Ti3Cr2C2N3 (No. 107), pressure: 12 GPa by r2SCAN (remark: doubtful) => volume 9.1 Å³/atom
FeCo5Pd (No. 160), -0.8% [11-20] uniaxial strain by PBEsol => volume 11.2 Å³/atom
C26H10F4S4 (P21/c) by r²SCAN+D3(BJ) => volume 11.2 Å³/atom; vs lab value: volume 11.46 Å³/atom (113 K, diffraction)
PdNiSi (No. 129) by PBEsol => volume 12.4 Å³/atom
Ti5Nb4Al (No. 123) by r2SCAN => volume 17.2 Å³/atom
ReWMo2Se8 (Imm2) by r²SCAN+D3(BJ) => volume 20.4 Å³/atom
NiAg2CuSn4 (No. 12) by r2SCAN => volume 20.3 Å³/atom
Fe3NiSi4 (R3), at 5 GPa by PBEsol => volume 10.6 Å³/atom
Ti2SiGe (No. 12), +0.5% equibiaxial strain in (100) by PET-OMat-S (machine-learned potential) => volume 15.5 Å³/atom
Pb6CdSTe6 (R3m), +0.5% biaxial strain in the (0001) plane by GFN1-xTB (tight binding) => volume 29.0 Å³/atom
GeSi5 (No. 13), +2% equibiaxial strain in (001) by PBEsol => volume 20.9 Å³/atom
Cr2Hf2C3 (No. 160) by PET-OMat-S (machine-learned potential) => volume 11.6 Å³/atom
BaPtSn (No. 198) by r2SCAN => volume 30.4 Å³/atom
CBr3F3Ge (No. 12), pressure: 3 GPa by r²SCAN+rVV10 => volume 19.8 Å³/atom
Ga5Sb3N7As (P3m1) by rVV10 => volume 16.4 Å³/atom
AgSb (No. 63) by PBEsol => volume 21.8 Å³/atom
MgHgGe2P4 (No. 82) by PBEsol+D3 => volume 21.6 Å³/atom
Sn7Si2C3 (No. 156), pressure: 2 GPa by r2SCAN => volume 20.7 Å³/atom
C6H6I2N2O (No. 2) by rVV10 => volume 13.1 Å³/atom; vs lab value: volume 13.46 Å³/atom (293 K, diffraction)
ScPdLiAl (No. 119) by BLYP => volume 16.8 Å³/atom
CsCl-type ZnY by PBEsol => volume 21.8 Å³/atom; vs lab value: volume 22.90 Å³/atom (diffraction)
Sr2ScNbO6 (No. 87) by HSE06 => volume 13.1 Å³/atom
TaNb2CN2 (P-3m1) by LDA => volume 10.7 Å³/atom
Sc2IrCoGa4 (No. 38) by SG4 => volume 15.8 Å³/atom